First-principles data

We ran HISS on TaGe (Pnma) and found that its near-Fermi-level density of states (DOS, window half-width ≈ 0.2 eV) is 0.497 states/eV per atom.
When rhombohedral Ag5Pd (R32, no. 155) (in the unit cell of Ag5In) is calculated with r2SCAN meta-GGA, the near-Fermi-level density of states (DOS, window half-width ≈ 0.2 eV) is 0.275 states/eV per atom.
We ran rSCAN on tetragonal MgZr2Au (P4mm, no. 99) (in the unit cell of MgZr2Rh) and found that its near-Fermi-level density of states (DOS, window half-width ≈ 0.2 eV) is 0.486 states/eV per atom and its average electron speed at the Fermi level is 4.270 10⁵ m/s.
When Cu3Zn (P4/mmm) is calculated with r²SCAN+SOC, the formation enthalpy is -0.05 eV per atom. In experiments on Cu3Zn (phase not stated), the formation enthalpy is -30.1 kJ/mol, or -0.0781 eV/atom (298 K).
We ran DFT-LDA on tetragonal Mg2Sc2Cu (I4/mmm, no. 139) and found that its calculated electronic band gap is 0.00 eV.
We ran DFT (PBEsol) on tetragonal indium phosphide (InP) (P4_2/mnm, no. 136) and found that its atomic volume is 26.8 Å3/atom. When InP (F-43m) is measured, the volume is 25.03 Å³/atom (diffraction).
When Ge3Si (P-4m2) (at 8 GPa) is calculated with r2SCAN meta-GGA, the calculated minimum direct band gap is 0.789 eV.
When orthorhombic magnesium germanium phosphide (MgGeP2) (Pna2_1, no. 33) is calculated with r2SCAN meta-GGA, the density is 2.979 g/cc, the average nearest-neighbour interatomic distance is 2.372 Å, the a is 6.743 Å, the b-axis length is 8.110 Å, the c-axis length is 6.477 Å and the mean bond length between the P site and its 4 nearest neighbours is 2.437 Å. In experiments on MgGeP2 (sphalerite, F-43m), the density is 2.92 g/cm³ (298 K, X-ray).
We ran rev-vdW-DF2 on ZrSn2S2Se4 (C2/m) (at 2 GPa) and found that its atomic volume is 24.2 Å3/atom.
We ran HSE12s on FrRbSe4 (C2/m) (remark: doubtful: it relaxed to a cell whose proportions differ from the given one's by over 8%) and found that its calculated electronic band gap is 0.00 eV.
When Li3UO4 (I4/mmm) (+3% uniaxial strain along [100]) is calculated with PBEsol+U, the atomic volume is 10.6 Å3/atom.
When monoclinic Cd3In3P3Se2S (Cm, no. 8) is calculated with r2SCAN meta-GGA (remark: without LO-TO splitting), the highest-frequency Γ mode without LO–TO splitting is 342 cm⁻¹.